First-principles data

When a (0001) slab of α-quartz silica (space group P3221) (5.5-Å-thick slab) is calculated with GGA-PBEsol, the electron affinity (EA) is 4.74 eV. Experimentally, SiO2 (phase not stated) has an electron affinity of 0.9 eV. We ran GGA-PBEsol on the (11-20) surface of Mg3STe2 (space group P-3m1) (4.0 Å film) and found that its electron affinity (EA) is 3.42 eV. We ran HSE06 on a (110) slab of GaSb (gallium antimonide) (8.8-Å-thick slab) and found that its electron affinity (EA) is 3.82 eV. In the lab, it shows an electron affinity of 4.06 eV (single crystal, (110) face, photoelectric threshold minus gap). We ran GGA-PBE on a (010) slab of α-calcium hydride (5.3-Å-thick slab) and found that its electron affinity (EA) is 0.94 eV. We ran RPBE on a (11-20) slab of ordered Sn0.25Ge0.75 (space group R3m) (slab thickness 8.3 Å, H-passivated) and found that its electron affinity (EA) is 3.57 eV. We ran r²SCAN on a sheet of WSeTe (space group P63mc) (1 layer thick) (remark: doubtful) and found that its electron affinity (EA) is 4.02 eV. When the (11-20) surface of CdZnS2 (space group P3m1) (7.9 Å film) is calculated with GGA-PBEsol, the electron affinity (EA) is 3.99 eV. When a sheet of ordered HfS1.5Se0.5 is calculated with r²SCAN, the electron affinity (EA) is 5.06 eV. We ran revPBE on a (11-20) slab of CuPt-type GaAs0.5Sb0.5 (10.4-Å-thick slab) and found that its electron affinity (EA) is 3.88 eV. When a (100) slab of o-hafnium oxide (space group Pca21) (5.2-Å-thick slab) is calculated with LDA, the electron affinity (EA) is 3.68 eV. Measurements on HfO2 (phase not stated) find an electron affinity of 2.5 eV. When the (010) surface of Ge2STe (space group Cm) (4.0 Å film) is calculated with GGA-PBEsol, the electron affinity (EA) is 4.02 eV. We ran revTPSS on a (10-10) slab of ordered Sn0.25Si0.75 (space group P-3m1) (slab thickness 10.5 Å, H-passivated) and found that its electron affinity (EA) is 4.00 eV. We ran GGA-PBE on a (11-20) slab of Li3Sb (lithium antimonide) (space group P63/mmc) (6.8-Å-thick slab) and found that its electron affinity (EA) is 3.09 eV. Experiment gives Li3Sb (hexagonal, P63/mmc) an electron affinity of 2.9 eV (n-type). We ran GGA-PBE on a (11-20) slab of SrHfCO (space group R3m) (3.4-Å-thick slab) and found that its electron affinity (EA) is 2.26 eV. We ran GGA-PBE on a (100) slab of ordered Mg0.5Zn0.5F2 (space group P-421m) (9.5-Å-thick slab) and found that its electron affinity (EA) is 4.38 eV. When a (11-20) slab of magnesium cadmium zinc oxide (MgCdZn2O4) (space group P3m1) (8.4-Å-thick slab) is calculated with PBEsol+D3(BJ), the electron affinity (EA) is 4.41 eV. When the (010) surface of CrTaO4 (space group Cmmm) (6.6 Å film) is calculated with GGA-PBEsol, the electron affinity (EA) is 4.50 eV. We ran HSE06@PBE on a (010) slab of BaSeS (space group Cc) (7.4-Å-thick slab) and found that its electron affinity (EA) is 2.39 eV. We ran r²SCAN on a (11-20) slab of ordered GaP0.5Sb0.5 (space group P3m1) (4.1-Å-thick slab) and found that its electron affinity (EA) is 3.79 eV. We ran GGA-PBE on a (010) slab of rubidium nickel telluride (Rb2NiTe2) (space group Immm) (8.2-Å-thick slab) and found that its electron affinity (EA) is 2.86 eV. When a (010) slab of indium gallium aluminum arsenide (InGaAlAs3) (space group Imm2) (6.2-Å-thick slab) is calculated with GGA-PBE, the electron affinity (EA) is 4.68 eV. We ran GGA-PBEsol on a (11-20) slab of HCdOCl (space group P63mc) (5.5-Å-thick slab) and found that its electron affinity (EA) is 4.54 eV. When a (11-20) slab of lead tin sulfide (PbSnS2) (space group R-3m) (8.4-Å-thick slab) is calculated with LDA, the electron affinity (EA) is 3.78 eV. We ran HSE06@PBE on a sheet of cadmium zinc chloride (Cd2ZnCl6) (space group C2/m) (1 layer thick) and found that its electron affinity (EA) is 3.52 eV. We ran PBE0@PBE on a (110) slab of rock-salt barium sulfide (13.3-Å-thick slab) and found that its electron affinity (EA) is 1.37 eV. Experiment gives BaS (cubic, Fm-3m) an electron affinity of 0.84 eV (800 K). We ran GGA-PBEsol on a (010) slab of ordered Ga0.5Al0.5N (space group Pmc21) (16.3-Å-thick slab) and found that its electron affinity (EA) is 3.54 eV. We ran LAK on a (100) film of Mg4ZnO5 (about 9 Å thick ({211} on the underlying cubic axes), with Sn for the outermost Mg) and found that its electron affinity (EA) is 4.34 eV. When a sheet of monoclinic indium monoselenide (layer count 2) is calculated with LDA, the electron affinity (EA) is 4.25 eV. Measurements on InSe (layered, R3m) find an electron affinity of 4.45 eV (few layers). When a (001) slab of SnGeSi (space group C2/m) (slab thickness 5.3 Å, H-passivated) is calculated with HSE06, the electron affinity (EA) is 3.29 eV. When a (11-20) slab of Ga2NAs (space group R3m) (5.5-Å-thick slab) is calculated with PBE+D3, the electron affinity (EA) is 4.58 eV. We ran GGA-PBEsol on the (11-20) surface of SrSnSe2 (space group R-3m) (8.8 Å film) and found that its electron affinity (EA) is 2.61 eV. When a (11-20) slab of Ga5PAs2Sb2 (space group R3m) (8.2-Å-thick slab) is calculated with r²SCAN, the electron affinity (EA) is 3.93 eV.